First-principles data

We ran DFT-r2SCAN on ordered Al0.25Ga0.75O (space group C2, No. 5) and found that its cell length a is 5.098 angstrom, its cell length b is 8.246 angstrom, its lattice constant c is 5.101 angstrom, its ρ_calc is 4.714 g cm⁻³, its average nearest-neighbour interatomic distance is 1.909 angstrom and its angle β between the conventional lattice vectors a and c is 99.59 deg.

We ran DFT-r2SCAN on ordered Sc0.5In0.5N (space group Cmmm, No. 65) and found that its average electron effective mass is 0.20 mₑ.

When Ag1 Al2 Cu1 Te4 (space group I-4, No. 82) (+3% equibiaxial strain in (100)) is calculated with DFT-PBEsol, the volume per atom is 29 Å³/atom.

When Sc2InAlN4 (space group P2/m) (+2.4% uniaxial strain along [100]) is calculated with evGW0@PBEsol, the calculated direct band gap is 3.012 eV.

We ran r2SCAN+D3(BJ) on 2H-stannic sulfide (space group P-3m1, No. 164) (-3% uniaxial strain parallel to [1-100]) (remark: without LO-TO splitting) and found that its top zone-centre optical mode is 355 1/cm. In experiments on unstrained SnS2 (P-3m1), the highest zone-centre phonon is 339 cm⁻¹ (single crystal, room-temperature far-infrared reflectivity).

When Mg4 S2 Se1 Te1 (space group Cm, No. 8) is calculated with DFT-HSE06, the calculated electronic band gap is 1.8 eV.

When Cd2 S1 Se1 Sn2 Te2 (space group Pm, No. 6) is calculated with rVV10, the enthalpy of formation is -0.4 eV per atom.

We ran DFT-PBEsol on Bi2O2S (bismuth oxysulphide) (space group Pnnm, No. 58) (at 8 GPa) and found that its calculated electronic band gap is 0.7 eV.

When Al3 Cu2 (space group P-3m1, No. 164) (+1.2% shear, axes [11-20] and [0001]) is calculated with DFT (LDA), the DOS within ~0.2 eV of E_F is 0.242 states/eV per atom, the E(ε) − E(0) is 0.386 meV per atom and the shearing stress is 0.716 GPa.

We ran HISS on H6 Mg2 Sr1 (space group P-31m, No. 162) (-0.75% equibiaxial strain in (11-20)) and found that its calculated direct band gap is 4.509 eV, its E(ε) − E(0) is 0.323 meV per atom and its average in-plane stress (tensile positive) is -0.540 GPa.

We ran DFT-HSE06 on Se5 Sn1 Zn4 (space group I4/mmm, No. 139) and found that its calculated electronic band gap is 0.0 eV.

We ran DD-r2SCANH on N1 O1 Sb1 (space group Cc, No. 9) (-0.5% equibiaxial strain in (001)) and found that its calculated electronic band gap is 3.7 eV.